First-principles data

A (001) slab of Ti-Nb-Cu compound TiNbCu2 in P2/m (8.8 Å slab) was studied in PW91, where its density of states N(E) averaged over approximately EF ± 0.2 eV equals 1.169 states/eV per atom.
the Au-Ag-In compound Au2Ag7In3 in Amm2 was studied in PBE, where its E_form equals 0.00 eV atom⁻¹.
the SnGeSb2Se2Te3 (010) surface in Cm (11.8 Å slab) was studied in rev-vdW-DF2, where its conduction band minimum below the vacuum level equals 4.08 eV.
Within HSE06@PBE, a sheet of MoSeTe in P3m1 (4 layers) is found to have a computed smallest direct gap of 1.322 eV.
A freestanding sheet of SnSSe in P2_1/m (N = 2 layers) was studied in PBE+D3(BJ), where its computed band gap equals 0.79 eV. Measurements on SnSSe (alloy, P-3m1) find a band gap of 1.59 eV (nanostructure, diffuse reflectance).
the CaCN2 (11-20) surface in R-3m (3.7 Å slab) was studied in PBE0@PBE, where its computed band gap equals 5.30 eV.
BaSrCa2Ti4O12 in I4/mmm was studied in r²SCAN, where its E_form equals -3.40 eV atom⁻¹.
A (010) slab of magnesium zinc oxide (MgZn3O4) in Cm (8.1 Å slab) was studied in vdW-DF-cx, where its conduction band minimum below the vacuum level equals 4.01 eV.
Within MEAM (force field), a (10-11) slab of Pd-Ni compound PdNi4 in R-3m (4.5 Å slab) is found to have a surface energy of 1.83 J m-2.
Within Stillinger-Weber (force field), cadmium mercury zinc sulfide (CdHgZnS3) in Imm2 (remark: without LO-TO splitting) is found to have a highest optical phonon frequency at Γ of 442 cm-1.
Within PBE, Ge2SnN4 in I-42d is found to have a conduction-band effective mass of 0.13 m₀.
Mg2GeSe4 in C2 was studied in PET-OMat-S (machine-learned potential), where its V/N equals 27.0 Å^3/atom.